Calculated properties

Compound; Space group; System; Theory; Remark; Result; experiment
WMoO6; P2_1; neutral oxygen vacancy; r2SCAN meta-GGA; -; total magnetic moment change ΔM upon vacancy formation 0.00 μB; -
Cr2Si9C9P4; R3m; -; HSE06 hybrid DFT; -; calculated smallest valence-to-conduction band separation at the same k-point 1.06 eV; -
Sc3Pd20Ge6; Fm-3m; -; r2SCAN meta-GGA; -; calculated electronic band gap 0.00 eV; -
Rb3BO3; R-3c; start: r²SCAN, carriers: both; G0W0 from r2SCAN; -; "G0W0 hole effective mass along the lightest direction 4.35 m_0; G₀W₀ quasiparticle hole mass in the direction of largest mass 24.98 m_0; m*_DOS (holes, G0W0) 7.92 m_0; assured DOS mass m_d* for holes from G₀W₀ 7.92 m_0; hole Fermi-surface complexity factor from one-shot GW 1.5; assured p-type complexity factor calculated with G0W0 1.5"; -
HfTi2O; Cmmm; -; r2SCAN meta-GGA; -; cell volume per atom 14.5 Å3/atom; -
K4Ba(CN2)2S; I4/mmm; -; r2SCAN meta-GGA; -; incompressibility 44 GPa; -
Dy3(SeO3)4F; P6_3mc; (10-11)-oriented surface; r2SCAN meta-GGA; may be polar; surface energy γ 0.58 J/m²; -
CoO2; I4_1/amd; -; r2SCAN+U; -; "shear modulus 67 GPa; modulus of elasticity 169 GPa"; -
Mg2Pt6B; Fm-3m; -; r2SCAN meta-GGA; -; "shear modulus 64 GPa; modulus of elasticity 173 GPa"; -
C-type Y2O3; -; -; HSE06 hybrid DFT; -; calculated smallest valence-to-conduction band separation at the same k-point 5.71 eV; band gap 5.6 eV (cubic)
Pt2FeAl; Pmmn; -; r2SCAN meta-GGA; -; "maximum magnetic moment on an individual atom 3.29 μB; magnetisation μ_0M 0.00 T; magnitude of the spin polarisation of the Fermi-level density of states 0.00 %; E(lowest non-FM order) − E(FM) -26 meV per magnetic atom"; -
Zn3H2O2; P-4m2; (001)-oriented surface; r2SCAN meta-GGA; -; surface energy γ 0.06 J/m²; -
Na6HgTe3; I4/mmm; -; HSE06 hybrid DFT; -; calculated electronic band gap 1.73 eV; -
Hf18C12Te5; P-62m; -; r2SCAN meta-GGA; -; incompressibility 164 GPa; -
Ba15Cu8HgW8O48; Pmm2; -; a learned potential, on a structure that the potential relaxed and DFT didn't; -; "volume of the MLFF-optimized structure without DFT optimization 13.20 Å3/atom; ΔE_f with both energy and relaxation from an ML potential instead of DFT -2.447 eV/atom; energy relative to competing phases from a machine-learning potential, on a geometry optimized with the potential but not with DFT 22 meV atom⁻¹"; -
PrIF2; P-3m1; -; r2SCAN+rVV10; -; ρ_calc 5.34 g/cm3; -
Y7SbI24; R3; -; r2SCAN+rVV10; -; net spin moment 0.00 μ_B/atom; -
Ni16Ge15Te; Amm2; -; r2SCAN meta-GGA; -; cell volume per atom 14.0 Å3/atom; -
Co2NbAl; P6_3/mmc; -; r2SCAN meta-GGA; -; "maximum magnetic moment on an individual atom 1.26 μB; magnetisation μ_0M 0.00 T; magnitude of the spin polarisation of the Fermi-level density of states 0.00 %; E(lowest non-FM order) − E(FM) -73 meV per magnetic atom"; "Co2NbAl (Fm-3m): saturation moment per atom 0.3375 μB; Co2NbAl (Fm-3m): ordered moment 0.67 μB (for Co)"
Ba3PtZrSe4S2; Cc; -; r2SCAN meta-GGA; -; "ρ_calc 5.64 g/cm3; E_hull (compound itself excluded from the hull) 63 meV atom⁻¹; energy of cohesion 4.89 eV/atom"; -
VCoRuGa; F-43m; (110)-oriented surface; RPBE; -; RPBE adsorption energy of H -0.59 eV; -
Cu16Zn7SnSi8Te16S16; P2; -; r2SCANh; -; enthalpy of formation -0.43 eV/atom; -
SrCu2O2; I4_1/amd; -; r2SCAN+rVV10; -; incompressibility 87 GPa; -
W2AlB2; Cmmm; (130)-oriented surface; r2SCAN meta-GGA; -; surface energy γ 2.40 J/m²; -
InPF6; R-3; -; HSE06 hybrid DFT; -; calculated electronic band gap 5.84 eV; -
Sc6Ta2C7; Fm-3m; -; r2SCAN meta-GGA; the magnetic order is undecided; "maximum magnetic moment on an individual atom 0.03 μB; magnetisation μ_0M 0.06 T; magnitude of the spin polarisation of the Fermi-level density of states 49 %"; -
HfTiFe2; P4/mmm; -; r2SCAN meta-GGA; -; incompressibility 191 GPa; -
Ca2SeS; P3m1; (11-20)-oriented surface; r2SCAN+rVV10; -; surface energy γ 1.02 J/m²; -
alpha-SnSe; Pnma; -; optB86b-vdW; -; cell volume per atom 27.0 Å3/atom; SnSe (Fm-3m): volume 27.27 Å³/atom (diffraction)
OsTeSe; P2_13; (111)-oriented surface; r2SCAN meta-GGA; may be polar; surface energy γ 1.41 J/m²; -
Pd3Pb3Bi4; Fmmm; -; r2SCAN+rVV10; -; cell volume per atom 25.8 Å3/atom; -
Li2NdAlO4; I-42m; -; HSE06 hybrid DFT; 4f moments left out; net spin moment 0.00 μ_B/atom; -